Ag4SiGeSe2S4 [Cm] by DFT-LDA => calculated band gap E_g 0.00 eV
RbNaHgF6 [P312] by r2SCAN meta-GGA (remark: without LO-TO splitting) => highest-frequency Γ mode without LO–TO splitting 452 cm-1
InGa5As3Sb3 [P3m1], +1.6% (0001) biaxial strain by r2SCAN meta-GGA => lattice parameter along the a axis 4.300 Å, c 20.55 Å, density 5.318 g/cc, average nearest-neighbor distance 2.569 Å, d_min(In–first shell) 2.642 Å, maximum distance from In to its first-shell neighbors 2.648 Å
Na6H4IBr [C2/m] by HSE06 hybrid DFT (remark: without LO-TO splitting) => highest-frequency Γ mode without LO–TO splitting 774 cm-1
Br2ICl [C2/m], -1.5% biaxial strain in the (001) plane by HSE06+D3 => lattice parameter along the a axis 16.85 Å, b-axis length 7.049 Å, c 5.136 Å, density 3.670 g/cc, average nearest-neighbor distance 2.502 Å, d_min(Br–first shell) 2.376 Å
ZnV2N4 [Fd-3m], fixed ZnTa2N4 cell by r2SCAN meta-GGA => lowest q = 0 optical phonon frequency ν_opt (minus sign if imaginary) -481.9 cm-1
wurtzite CdS [P63mc], at 1.5 GPa by DFT (PBEsol) => V/N 24.3 Å3/atom [expt.: CdS (P63mc) at ambient pressure: volume = 25.12 Å³/atom (diffraction)]
RbAlPH [P63mc], +3% biaxial strain in the (0001) plane by r2SCAN meta-GGA => calculated E_g (direct) 2.796 eV